{"formula": "ScNb2B6", "sg": "P-31m", "case": "neutral scandium vacancy (V_Sc), 54-atom supercell", "xc": "OFR2", "density of states within about 0.4 eV of the Fermi energy [states/eV per atom]": 0.196}
{"formula": "rock salt scandium monosulfide", "sg": "Fm-3m", "case": "fluorine incorporated on the sulfur sublattice (F_S), substitution level 1/16", "xc": "r²SCAN", "density of states within about 0.4 eV of the Fermi energy [states/eV per atom]": 0.535}
{"formula": "V3C2Si", "sg": "P63/mmc", "case": "aluminum incorporated on the silicon sublattice (Al_Si), substitution level 1/8", "xc": "PBEsol", "density of states within about 0.4 eV of the Fermi energy [states/eV per atom]": 0.647}
{"formula": "Sb3Se4", "sg": "R-3m", "case": "bromine incorporated on the selenium sublattice (Br_Se) (3-fold site), substitution level 1/16", "xc": "BEEF-vdW", "density of states within about 0.4 eV of the Fermi energy [states/eV per atom]": 0.457}
{"formula": "B19 TiAu", "observed": "ordered moment = 0.15 μB (orthorhombic Pmma, for Ti, neutron diffraction)", "xc": "r²SCAN", "density of states within about 0.4 eV of the Fermi energy [states/eV per atom]": 0.750, "spin polarization near EF [%]": 18.94, "G_VRH [GPa]": 50.87, "VRH Young's modulus [GPa]": 136.7, "max. atomic spin moment ms [μ_B]": 0.985, "ν_VRH": 0.343}
{"formula": "Au5Ag", "sg": "P-6m2", "case": "gallium incorporated on the gold sublattice (Ga_Au) (site 3 of 3), dopant: Ga, 2.22%", "xc": "HSE06", "density of states within about 0.4 eV of the Fermi energy [states/eV per atom]": 0.245}
{"formula": "Hf4Ni7PdSn4", "sg": "P-43m", "xc": "r2SCAN+rVV10", "density of states within about 0.4 eV of the Fermi energy [states/eV per atom]": 0.496, "mixing energy relative to HfPd2Sn and HfNi2Sn in the Fm-3m structure [meV/atom]": 12.68}
{"formula": "ZrTiMoPd", "sg": "F-43m", "xc": "rev-vdW-DF2", "density of states within about 0.4 eV of the Fermi energy [states/eV per atom]": 0.630}
{"formula": "Cd4SnS4Se", "sg": "Cm", "xc": "HSE06", "remark": "doubtful: the average over energy may be far from the value at the Fermi level itself, and can even change the other way", "density of states within about 0.4 eV of the Fermi energy [states/eV per atom]": 0.068}
{"formula": "Ni2CuAl4", "sg": "R3m", "case": "neutral nickel vacancy (V_Ni) (next to 6 Al and 6 Ni), 28-atom supercell", "xc": "TM", "density of states within about 0.4 eV of the Fermi energy [states/eV per atom]": 0.488}
{"formula": "Ti3NbGe8", "sg": "C222", "case": "zirconium incorporated on the titanium sublattice (Zr_Ti) (site 2 of 2), substitution level 1/6", "xc": "HSE06", "density of states within about 0.4 eV of the Fermi energy [states/eV per atom]": 0.246}
{"formula": "Hf2Ta3Nb3C8", "sg": "C2/m", "xc": "r²SCAN", "density of states within about 0.4 eV of the Fermi energy [states/eV per atom]": 0.309}
{"formula": "Ca2Pt3InAl4", "sg": "P-4m2", "xc": "BEEF-vdW", "density of states within about 0.4 eV of the Fermi energy [states/eV per atom]": 0.485}
{"formula": "rhombohedral Bi", "sg": "R-3m", "case": "Cd substituting for Bi, 1 in 32", "xc": "PBEsol", "density of states within about 0.4 eV of the Fermi energy [states/eV per atom]": 0.356}
{"formula": "La6PtSe5", "sg": "C2/m", "xc": "mTASK", "density of states within about 0.4 eV of the Fermi energy [states/eV per atom]": 0.512}
{"formula": "B2 PdAl", "sg": "Pm-3m", "case": "Ta substituting for Pd, 1 in 16", "xc": "optPBE-vdW", "density of states within about 0.4 eV of the Fermi energy [states/eV per atom]": 0.363}
{"formula": "GaAl3N2As2", "sg": "P1", "xc": "PBEsol", "density of states within about 0.4 eV of the Fermi energy [states/eV per atom]": 0.066}
{"formula": "Sr2Ag4SbAs3", "sg": "P-4m2", "case": "neutral Sb interstitial, 30-atom cell", "xc": "r2SCAN+SOC", "density of states within about 0.4 eV of the Fermi energy [states/eV per atom]": 0.222}
{"formula": "Ir2CuZn5", "sg": "I4/mmm", "case": "neutral antisite iridium on the copper sublattice (Ir_Cu), 32-atom supercell", "xc": "HSE06", "density of states within about 0.4 eV of the Fermi energy [states/eV per atom]": 0.243}
{"formula": "CaC2-type yttrium dicarbide", "case": "sodium incorporated on the yttrium sublattice (Na_Y), substitution level 1/8", "xc": "r²SCAN", "density of states within about 0.4 eV of the Fermi energy [states/eV per atom]": 0.230}
{"formula": "Ca2Pt7GaSi3", "sg": "I-4m2", "case": "lanthanum incorporated on the calcium sublattice (La_Ca), substitution level 1/4", "xc": "HISS", "density of states within about 0.4 eV of the Fermi energy [states/eV per atom]": 0.242}
{"formula": "HfTa2NbN4", "sg": "P3m1", "xc": "HSE06", "density of states within about 0.4 eV of the Fermi energy [states/eV per atom]": 0.177}
{"formula": "Pd6Sn2Te", "sg": "P-62m", "case": "neutral palladium vacancy (V_Pd) (12-fold site), 27-atom supercell", "xc": "PBEsol", "density of states within about 0.4 eV of the Fermi energy [states/eV per atom]": 0.372}
{"formula": "YMnCo4", "sg": "F-43m", "case": "neutral Co-on-Y antisite, 24-atom cell", "xc": "PBEsol", "density of states within about 0.4 eV of the Fermi energy [states/eV per atom]": 1.165, "spin polarization near EF [%]": -53.59, "max. atomic spin moment ms [μ_B]": 3.557}